DFT results

compound; space group; system; method; remark; calculated electronic band gap [eV]; expt.
CuSbCl4; C2/m; -; B3PW91; -; 1.90; -
tetragonal Cd₃F₂Br₄; #139; (001) biaxial strain, ε∥ = +2.4%, ε⊥ = 0; rev-vdW-DF2; -; 1.60; -
monoclinic Sn₄S₇Se; #6; uniaxial strain ε = -1.5% along [100]; DFT-LDA; -; 0.63; -
trigonal InAl₂P₃; #156; at 4 gigapascals; GW (G0W0 from LDA); -; 1.78; -
hexagonal WN; #187; -; PBE+SOC; -; 0.00; -
orthorhombic HfZrTi₂Ge₄Si₄; #21; -; DFT (PBEsol); -; 0.00; -
trigonal InGaPAs; #156; -; GW (G0W0 from PBEsol); -; 0.99; -
trigonal CdZrNSb; #156; -; MS2; -; 0.00; -
rhombohedral FeCS₃; #167; -; DFT (PBEsol); -; 0.00; -
Be12Ta; I4/mmm; -; RPBE; -; 0.00; band gap 0 eV (metallic, no gap)
rhombohedral GaBP₂; #160; -; HSE06@PBE; -; 1.09; -
tetragonal Ba₂RuVO₆; #123; -; vdW-DF-cx; -; 0.00; -
cubic perovskite PbHfO₃; -; -; DFT (PBE); -; 2.40; PbHfO3 (perovskite, Pbam): band gap 3.4 eV (optical measurement)
rhombohedral InGaSe₃; #155; in the InGaS₃ lattice; DFT (PBE); -; 0.00; -
SiGe; Pmna; -2% biaxial strain in the (001) plane; GW (G0W0 from PBE); -; 0.70; Si0.5Ge0.5 (alloy, amorphous): optical gap 1.43 eV (film, hydrogenated a-Si,Ge:H, about 50 at.% Ge, magnetron sputtered, Tauc plot)
beta-quartz SiO₂; -; +1.5% (10-10) biaxial strain; GW (G0W0 from PBE); -; 8.55; unstrained SiO2 (amorphous, fused silica): band gap 9.0 eV (298 K)
2H-GaP; -; -; DFT (PBE); -; 1.29; GaP (wurtzite, P63mc): band gap 2.13 eV (nanostructure, 4 K)
K2TaNbO6; P4/mmm; at 10 GPa; HSE06@PBE; -; 3.53; KTa0.5Nb0.5O3 (alloy) at ambient pressure: band gap 3.6 eV
Hf2Zr2Se3S5; -; sheet, +3% biaxial strain in its plane; hybrid DFT (HSE06); -; 1.90; -
MoAl2; I41/amd; at 6 GPa; r2SCAN+rVV10; -; 0.00; MoAl2 (phase not stated) at ambient pressure: band gap 0 eV (metallic, no gap)
monoclinic Zr₂Sn₂S₅Se₃; #6; -; rev-vdW-DF2; -; 0.00; -
rhombohedral Ge₃Si; #160; -; HSE06@PBE; -; 0.78; -
monoclinic TaNb₅Mo₆Al₄; #5; +1.2% (001) biaxial strain; vdW-DF; -; 0.00; -
wurtzite MgO; #186; -; HSE03; -; 4.75; MgO (rocksalt, Fm-3m): band gap 7.5 eV (direct)
monoclinic CdZnS₂; #6; +1.5% (001) biaxial strain; PBE+D3(BJ); -; 1.38; -
trigonal Ag₂InScO₄; #164; -; GW (G0W0 from PBE); -; 1.95; -
cubic RbCdF₃; #221; in the CsCdF₃ lattice; DFT (r2SCAN); -; 3.84; -
K2CuLaCl6; Fm-3m; at 2 GPa; hybrid DFT (HSE06); -; 3.86; -
trigonal GeC; #156; -; PBEsol0; -; 3.57; -
monoclinic Ti₅NbN₆; #12; -3% (001) biaxial strain; DFT (PBEsol); -; 0.00; -
Bi2Se2Te; I-4m2; -; MS2; doubtful: the gap is so narrow that the bands may be crossed or inverted; 0.07; Bi2Se2Te (alloy, R-3m): band gap 0.25 eV (ARPES at 10-80 K)
monoclinic BiSbTe₃; #11; +0.5% (001) biaxial strain; HSE03; -; 0.33; -